First-principles data

formula  space group  system  functional  cell volume per atom [A^3/atom]  observed
GaAl3O6  R-3  -  GGA-PBE  10  -
Cs2Nb2I3Br3  Amm2  +0.5% biaxial strain in the (001) plane  SevenNet-l3i5 (machine-learned potential)  41  -
TiNb2N3  C2/m  -  GGA-PBEsol  10  -
ThCr2Si2-type BaNi2As2  -  -  GGA-PBE  20  -
Si4C3Ge  Cm  +1% uniaxial strain along [001]  PET-OMAD-S (machine-learned potential)  13  -
Na3InF6  Fm-3m  at 5 GPa  MACE-MPA-0+D3(BJ) (machine-learned potential)  14  -
NaFeO2  R-3m  spins alternating (11-20) planes  LDA  9  NaFeO2 (Pna21): volume = 13.60 Å³/atom (diffraction)
Zr2GeSiO8  I-4  -  MACE-MPA-0 (machine-learned potential)  11  -
Hf2TiS3Se3  P3m1  -  MACE-MPA-0+D3(BJ) (machine-learned potential)  22  -
ordered Hf0.25Zr0.75C  Pm-3m  +1% uniaxial strain along [111]  SevenNet-0 (machine-learned potential)  13  -
SnCdSeTe  Pmm2  -  PET-OMat-S (machine-learned potential)  37  -
TaWMo2  P2/m  +1% biaxial strain in the (001) plane  r²SCAN  16  -